First-principles data

r2SCAN+U+rVV10 run on orthorhombic PbFeO(BO3) in Pnma finished: net spin moment = 0.00 μ_B/atom
r²SCAN run on Cs2Se2O7 in P21 finished: net spin moment = 0.00 μ_B/atom
r²SCAN run on orthorhombic barium manganese sulfide (BaMn3S4) in Cmc21 finished: net spin moment = 0.00 μ_B/atom
HSE run on BaCu3NbO5 in P-1 finished: net spin moment = 0.00 μ_B/atom
r²SCAN run on monoclinic scandium vanadium cobalt boride (ScVCoB6) in P2/m finished: net spin moment = 0.00 μ_B/atom
r2SCAN+rVV10 run on orthorhombic zinc hafnium ruthenium oxide (ZnHfRuO6) in P212121 finished: net spin moment = 0.22 μ_B/atom
r²SCAN run on Ca2Cu5Co4AuGe4O24 in Fddd finished: net spin moment = 0.05 μ_B/atom
r²SCAN run on monoclinic lanthanum gold silicide (La3Au5Si2) in Cm finished: net spin moment = 0.00 μ_B/atom
r²SCAN run on orthorhombic scandium aluminum nitride (ScAl2N3) in Pnma finished: net spin moment = 0.00 μ_B/atom
r²SCAN run on orthorhombic NaAg(NO3)F in P212121 finished: net spin moment = 0.00 μ_B/atom
GGA-PBEsol run on orthorhombic calcium iron rhodium boride (Ca2FeRh4B4) in Fmmm finished: net spin moment = 0.00 μ_B/atom
r²SCAN run on hexagonal Ti-Cu-Au compound TiCu3Au2 in P63/mmc (remark: the magnetic order is undecided) finished: net spin moment = 0.12 μ_B/atom
r2SCAN+rVV10 run on triclinic InSbSiSe5 in P-1 finished: net spin moment = 0.00 μ_B/atom
r²SCAN run on MnFe2B4 in Immm finished: net spin moment = 0.00 μ_B/atom
GGA-PBEsol run on Cu2Sb-type MnAlGe in P4/nmm finished: net spin moment = 0.58 μ_B/atom; vs measured: net moment = 0.567 μB/atom (extrapolated to 0 K, by magnetisation measurements, on a single crystal)
r²SCAN run on Sc2MoFe3 in P63/mmc finished: net spin moment = 0.00 μ_B/atom
r2SCAN+U run on Ca2NiMoO6 in P-1 finished: net spin moment = 0.00 μ_B/atom
r²SCAN run on orthorhombic iron vanadium oxide (Fe3VO6) in Pna21 finished: net spin moment = 0.30 μ_B/atom
r2SCAN+rVV10 run on tetragonal sodium molybdenum oxide (Na3MoO5) in I4/mmm finished: net spin moment = 0.00 μ_B/atom
r2SCAN+rVV10 run on monoclinic yttrium copper nickel sulfide (YCuNiS4) in Pc finished: net spin moment = 0.00 μ_B/atom
r²SCAN run on orthorhombic tricalcium diarsenide in Pnma finished: net spin moment = 0.00 μ_B/atom
r2SCAN+rVV10 run on monoclinic iridium tantalum oxide (IrTaO5) in P2/m (remark: the magnetic order is undecided) finished: net spin moment = 0.04 μ_B/atom
r2SCAN+U run on orthorhombic strontium zinc nickel oxide (SrZnNiO3) in Pmmm finished: net spin moment = 0.00 μ_B/atom
r²SCAN run on tetragonal calcium thulium manganese carbide (CaTm3Mn4C4) in P-4m2 (remark: 4f moments left out) finished: net spin moment = 0.00 μ_B/atom
r2SCAN+rVV10 run on orthorhombic copper tantalum fluoride (CuTaF8) in Immm finished: net spin moment = 0.00 μ_B/atom
r²SCAN run on rhombohedral hafnium niobium chromium carbide (Hf2NbCrC4) in R-3m finished: net spin moment = 0.00 μ_B/atom
r2SCAN+rVV10 run on orthorhombic HfGeF8 in Cmmm finished: net spin moment = 0.00 μ_B/atom
r2SCAN+U+rVV10 run on CrVF7 in C2 finished: net spin moment = 0.00 μ_B/atom
r2SCAN+rVV10 run on monoclinic BiMnO2F in Cm finished: net spin moment = 0.00 μ_B/atom
r2SCAN+rVV10 run on tetragonal strontium thorium sulfide (Sr2ThS4) in I-42d finished: net spin moment = 0.00 μ_B/atom
r2SCAN+rVV10 run on hexagonal germanium disulphide in P6222 finished: net spin moment = 0.00 μ_B/atom
HSE run on tetragonal strontium molybdenum oxide (Sr2MoO4) in I4/mmm finished: net spin moment = 0.00 μ_B/atom